Computed values

Bi3SbS6 (space group P21/m) by HSE06 with spin-orbit coupling → calculated band gap 1.20 eV
CdIn₄Sb₄S (space group No. 8) by G0W0 with spin-orbit coupling → calculated band gap 0.18 eV
Ho₂O₂Te (space group No. 139) by hybrid DFT (HSE06) (remark: 4f levels left out) → calculated band gap 1.58 eV
AlB2-type YB₂ by DFT (r2SCAN) → calculated band gap 0.00 eV; vs expt.: band gap = 0 eV (metallic, no gap)
GdCuO₂ (space group No. 166) by DFT (r2SCAN) → calculated band gap 2.92 eV
HgCd2Se2S (space group Cmc21) by hybrid DFT (HSE06) → calculated band gap 1.20 eV
Ca2(O2)F2 (space group Cmce) by hybrid DFT (HSE06) → calculated band gap 5.41 eV
Sr(OH)2·H2O (space group Pmc21) by hybrid DFT (HSE06) → calculated band gap 6.33 eV
PbAl₂Sb₂O₇ (space group No. 155) by hybrid DFT (HSE06) → calculated band gap 3.80 eV
LiOH·H₂O (space group No. 12) by hybrid DFT (HSE06) → calculated band gap 6.59 eV
Ba₈Sb₄O₁₇ (space group No. 8) by hybrid DFT (HSE06) → calculated band gap 3.08 eV
AgMg₂AlSe₄ (space group No. 121) by DD-r2SCANH with spin-orbit coupling → calculated band gap 3.55 eV
Li2CaI4 (space group C2/m) by DFT (r2SCAN) → calculated band gap 4.35 eV
Y₂CuGe₄ (space group No. 38) by DFT (r2SCAN) → calculated band gap 0.00 eV
rutile MgF₂ (space group No. 136) by hybrid DFT (HSE06) → calculated band gap 9.47 eV; vs expt.: band gap = 12.4 eV (reflectance)
ordered AlAs₀.₅P₀.₅ (space group No. 122) by hybrid DFT (HSE06) → calculated band gap 2.14 eV
HgSbP (space group No. 24) by DFT (r2SCAN) → calculated band gap 0.00 eV
KSbS₂ (space group No. 15) by r2SCAN+rVV10 → calculated band gap 1.70 eV; vs expt.: band gap = 1.67 eV (polycrystal, 300 K, database entry flagged as not calculated)
β-Li3TaO4 (space group C2/c) by hybrid DFT (HSE06) → calculated band gap 6.24 eV; vs expt.: smallest direct gap = 4.85 eV (diffuse reflectance)
ordered Cs₀.₆Li₀.₄Cl (space group No. 44) by hybrid DFT (HSE06) → calculated band gap 6.73 eV
ordered Mg₀.₈Zn₀.₂O (space group No. 87) by hybrid DFT (HSE06) → calculated band gap 5.21 eV
La₅O₂NS₄ (space group No. 12) by hybrid DFT (HSE06) → calculated band gap 2.29 eV
Cu₃Si (space group No. 194) by DFT (r2SCAN) → calculated band gap 0.00 eV
MnPd₃Zn₁₂ (space group No. 123) by DFT-PBEsol → calculated band gap 0.00 eV
RbFeIO₆ (space group No. 149) by r2SCAN+U → calculated band gap 0.46 eV
AgHg₂InSe₄ (space group No. 121) by hybrid DFT (HSE06) → calculated band gap 0.36 eV
PbZrO4 (space group I41/a) by G0W0 with spin-orbit coupling → calculated band gap 3.06 eV
SrGa4O7 (space group C2/c) by hybrid DFT (HSE06) → calculated band gap 4.36 eV
CrVO4-type InPO₄ by hybrid DFT (HSE06) → calculated band gap 4.46 eV; vs expt.: band gap = 4.5 eV (orthorhombic)
Cd₂Zn₂TeSe₃ (space group No. 5) by r2SCAN+rVV10 → calculated band gap 1.25 eV
CaSbF5 (space group Pbcm) by hybrid DFT (HSE06) → calculated band gap 6.15 eV
NaAl(CO₃)(OH)₂ (space group No. 74) by DFT (r2SCAN) → calculated band gap 5.81 eV